Computed values

ordered WTe0.5Se0.5S (Pm, No. 6) by r²SCAN+D4 => E_exf per unit area 22.7 meV/Å²
barium platinate (BaPtO3) (P6_3/mmc, No. 194) by r2SCAN (remark: the crystal is unstable) => O2 release energy 1.16 eV per molecule
Sr4VSb3O14 (Pmc2_1, No. 26) by r²SCAN+U => ΔEf -2.51 eV per atom
dicalcium ferrite (Ca2Fe2O5) (Pmc2_1, No. 26) by r2SCAN => volume 12.6 Å³/atom [measured: Ca2Fe2O5 (Pnma): volume 12.46 Å³/atom (diffraction)]
RbLi2F3 (Cmcm) by r2SCAN => magnetic moment per atom 0.00 μ_B/atom
CoPt2 (Immm, No. 71) by r2SCAN => magnetic moment per atom 0.92 μ_B/atom
Cs2BaF4 (Pbam) by HSE06 => ΔEf -3.25 eV per atom
RbZnScF6 (P4/nmm, No. 129) by r2SCAN => magnetic moment per atom 0.00 μ_B/atom